When phosphorus at the carbon position (next to 4 Sn) in Sn2Si2CGe3 (Cmm2) (25% P substitution) is calculated with DFT (PBEsol), the a-axis length is 8.066 angstrom, the lattice parameter b is 15.63 angstrom, the unit cell dimension c is 5.538 angstrom, the mean dopant–neighbour distance over the 4 closest atoms is 2.569 angstrom and the volumetric strain based on volume per atom is 2.677 %.

We ran r2SCAN meta-GGA on Ta2W5 (C2/m) and found that its a-axis length is 9.618 angstrom, its lattice parameter b is 4.522 angstrom, its unit cell dimension c is 5.302 angstrom, its theoretical density is 18.54 g/cm³, its average nearest-neighbor distance is 2.752 angstrom and its β angle of the conventional unit cell is 95.50 degrees.

We ran r2SCAN meta-GGA on HfZr2TiN4 (hafnium zirconium titanium nitride) (I-4m2) and found that its a-axis length is 4.502 angstrom and its unit cell dimension c is 8.979 angstrom.

When AgNCO (P21/m) is measured, a = 5.474, b = 6.378, c = 3.417 Å (neutron powder diffraction, on the paper's own axes). When AgNCO (P21/m) is calculated with r2SCAN+D3(BJ), the a-axis length is 3.667 angstrom, the lattice parameter b is 5.837 angstrom and the unit cell dimension c is 5.771 angstrom.

When MoGeO4 (I41md) is calculated with r2SCAN meta-GGA, the a-axis length is 6.394 angstrom, the unit cell dimension c is 6.098 angstrom, the theoretical density is 6.195 g/cm³, the average nearest-neighbor distance is 1.909 angstrom and the minimum interatomic distance is 1.896 angstrom.

In the lab, Y5Ge3 (P63/mcm) shows a = 8.471, c = 6.35 Å (D8_8 (Mn5Si3 type), powder x-ray diffraction). We ran r2SCAN meta-GGA on Y5Ge3 (yttrium germanide) (P63/mcm) and found that its a-axis length is 8.493 angstrom and its unit cell dimension c is 6.439 angstrom.

When tellurium at the phosphorus position in chalcopyrite-type CuPN2 (site fraction 1/8) is calculated with r2SCAN meta-GGA, the a-axis length is 4.497 angstrom, the unit cell dimension c is 7.970 angstrom, the mean dopant–neighbour distance over the 4 closest atoms is 2.069 angstrom and the volumetric strain based on volume per atom is 5.300 %.

When Au5Zn2 (C2/c) is calculated with r2SCAN meta-GGA, the a-axis length is 12.87 angstrom, the lattice parameter b is 4.910 angstrom, the unit cell dimension c is 7.371 angstrom, the theoretical density is 15.95 g/cm³, the average nearest-neighbor distance is 2.709 angstrom and the β angle of the conventional unit cell is 94.18 degrees.

When Se substituting for P (site 2 of 2) in InAl3PAs3 (Pm) (1 in 4) is calculated with r2SCAN meta-GGA, the a-axis length is 8.131 angstrom, the lattice parameter b is 4.060 angstrom, the unit cell dimension c is 11.51 angstrom, the mean dopant–neighbour distance over the 4 closest atoms is 2.635 angstrom and the volumetric strain based on volume per atom is 0.884 %.

When Rh substituting for V in B-V2O5 (C2/c) (25% Rh) is calculated with r2SCAN meta-GGA, the a-axis length is 12.19 angstrom, the lattice parameter b is 4.644 angstrom, the mean dopant–neighbour distance over the 3 closest atoms is 1.912 angstrom and the volumetric strain based on volume per atom is 1.296 %.

When PtNi2 (C2/m) is calculated with DFT (PBEsol), the a-axis length is 8.074 angstrom, the lattice parameter b is 3.666 angstrom, the unit cell dimension c is 5.138 angstrom, the theoretical density is 14.32 g/cm³, the average nearest-neighbor distance is 2.531 angstrom and the β angle of the conventional unit cell is 107.7 degrees.

When Pd3In2S2 (palladium indium sulfide) (R-3m) is calculated with r2SCAN meta-GGA, the a-axis length is 5.801 angstrom and the unit cell dimension c is 13.66 angstrom.

When silver at the ruthenium position (site 2 of 3) in intermetallic Y4Ru3Rh (P4/mmm) (site fraction 1/12) is calculated with r2SCAN meta-GGA, the a-axis length is 4.826 angstrom, the unit cell dimension c is 6.809 angstrom, the mean dopant–neighbour distance over the 8 closest atoms is 3.031 angstrom and the volumetric strain based on volume per atom is 1.235 %.

We ran DFT (PBEsol) on intermetallic Ir2Co (C2/m) and found that its a-axis length is 9.624 angstrom, its lattice parameter b is 2.679 angstrom, its unit cell dimension c is 6.229 angstrom and its β angle of the conventional unit cell is 104.9 degrees.

We ran DFT (PBEsol) on FeCoB2 (iron cobalt boride) (Amm2) and found that its a-axis length is 3.001 angstrom, its lattice parameter b is 2.812 angstrom and its unit cell dimension c is 7.242 angstrom.

We ran r2SCAN meta-GGA on thallium at the aluminum position in TiSi2-type Al2Ru (25% Tl substitution) and found that its a-axis length is 4.890 angstrom, its lattice parameter b is 8.346 angstrom, its unit cell dimension c is 8.994 angstrom, its mean dopant–neighbour distance over the 10 closest atoms is 2.756 angstrom and its volumetric strain based on volume per atom is 11.23 %.